Calculated properties

[DFT-r2SCAN] MgFeRuSi (#216): V/N = 12.8 Å³ per atom
[DFT-r2SCAN] dichromium phosphide (#58): V/N = 13.3 Å³ per atom [expt.: Cr2P (Imm2): volume = 12.10 Å³/atom (diffraction)]
[r2SCAN+DMFT at 600 K with a fixed double counting] Nb₆Mn₆BeSi₃As₂ (#174): magnetic-ion share of the DMFT DOS at the gap edge where that share is smaller (0 if gapless or if a wide band sets the gap) = 0.00 %
[r2SCAN+rVV10] Sb(BF₄)F₄ (#63): theoretical E_gap = 5.48 eV